[PET-MAD-S 1.6 (machine-learned potential)] hexagonal AlAuHf (space group P6̄m2) (remark: without LO-TO splitting): highest optical phonon frequency at Γ = 347 cm^-1
[HSE06+D3] CO₂ phase I, at 2 GPa (remark: without LO-TO splitting): highest optical phonon frequency at Γ = 2467 cm^-1; vs experiment: CO2 (alpha-CO2 (cubic), Pa-3): highest zone-centre phonon = 2344 cm⁻¹ (film, 65 K, infrared transmission spectroscopy)
[rVV10] trigonal Mo₂Ti₂Se₅Te₃ (space group P3m1), +3% biaxial strain in the (0001) plane (remark: without LO-TO splitting): highest optical phonon frequency at Γ = 292 cm^-1
[DFT-LDA] triclinic GaBr₂I (space group P1̄) (remark: without LO-TO splitting): highest optical phonon frequency at Γ = 319 cm^-1
[GFN1-xTB (tight binding)] tetragonal Al₄PAs₂Sb (space group I4̄) (remark: without LO-TO splitting): highest optical phonon frequency at Γ = 401 cm^-1
[optB88-vdW] tetragonal SnAg₂Cu (space group I4/mmm) (remark: without LO-TO splitting): highest optical phonon frequency at Γ = 138 cm^-1
[BEEF-vdW] RuPt3 (space group Pm-3m) (remark: without LO-TO splitting): highest optical phonon frequency at Γ = 182 cm^-1
[r²SCAN] rhombohedral BiBaO₃, +1.6% uniaxial strain along [0001], other dimensions held (remark: without LO-TO splitting): highest optical phonon frequency at Γ = 505 cm^-1; vs experiment: unstrained BiBaO3 (breathing-distorted perovskite, C2/m): highest zone-centre phonon = 565 cm⁻¹ (Raman scattering)
[MACE-MPA-0 (machine-learned potential)] monoclinic ZnLi₂SiS₂Se₂ (space group C2) (remark: without LO-TO splitting): highest optical phonon frequency at Γ = 474 cm^-1
[HSE] orthorhombic BiAgRb₂ (space group Cmcm) (remark: without LO-TO splitting): highest optical phonon frequency at Γ = 161 cm^-1
[r²SCAN] trigonal Cs₆Te₂SeS (space group P3), on the lattice of Fr6Te2SeS (remark: without LO-TO splitting): highest optical phonon frequency at Γ = 364 cm^-1
[r²SCAN] B2 NiAl (space group Pm-3m) (remark: without LO-TO splitting): highest optical phonon frequency at Γ = 309 cm^-1